DFT results

| crystal | space group | experiment | functional | remark | volume [Å³/atom] |
|---|---|---|---|---|---|
| ordered In0.5Ga0.5Al4N2P3 | Cm | - | r2SCAN | - | 16.7 |
| AlFe3Si2 | P6/mmm | - | PET-OMat-S (machine-learned potential) | - | 13.5 |
| BaGaAl | P-6m2 | - | PBEsol | - | 28.8 |
| AuScY2 | Imm2 | - | PET-OMAD-S (machine-learned potential) | - | 24.6 |
| SrPbScBiO6 | R3 | - | SevenNet-l3i5+D3(BJ) (machine-learned potential) | - | 14.2 |
| Ru3TaGe2 | P4/mmm | - | r2SCAN+SOC | - | 14.3 |
| ordered SnS0.5Se1.5 | Cm | - | HSE06+D3 | - | 25.9 |
| Au3AgTa8 | P1 | - | PBEsol | doubtful: it relaxed to a cell whose proportions differ from the given one's by over 8% | 17.4 |
| Y2Ir2O7 | Fd-3m | - | SevenNet-l3i5 (machine-learned potential) | - | 12.3 |
| AlPt5 | C2/m | - | PBEsol | - | 14.8 |
| ordered Cd0.5Hg0.5Te0.5S0.5 | Cc | - | PBEsol | - | 29.4 |
| KLi2Au3P2 | R-3m | - | PBEsol | - | 20.5 |
| Cu3AsS4 | P-43m | Cu3AsS4 (Pmn21): volume = 18.46 Å³/atom (diffraction) | r2SCAN | - | 18.2 |
| SnInAg | R3m | - | r2SCAN | - | 23.7 |
| MgCa2AsSb | Cmc21 | - | PBEsol | - | 27.2 |
| ordered SnS0.5Te0.5 | Pmc21 | - | PET-OMAD-S (machine-learned potential) | - | 27.6 |
| FeLaCN | P4/nmm | - | r2SCAN+rVV10 | - | 12.1 |
| Er2Zr2O7 | C2/m | - | MACE-MPA-0 (machine-learned potential) | - | 16.6 |
| Sn2AlNb5 | I4/mcm | - | PET-OMat-S (machine-learned potential) | - | 18.8 |
| Sn2Au3Sb | C2/c | - | PBEsol | - | 24.7 |
| SnNi2Yb | Pm-3m | SnNi2Yb (Fm-3m): volume = 16.04 Å³/atom (diffraction) | r2SCAN | doubtful | 16.8 |
| ordered BaSbAs0.5P1.5 | P1 | - | r2SCAN | - | 28.6 |
| B3AlNAs2P | Amm2 | - | GFN1-xTB (tight binding) | - | 12.6 |
| SnPt2Sr2 | C2/c | - | PBEsol | - | 24.4 |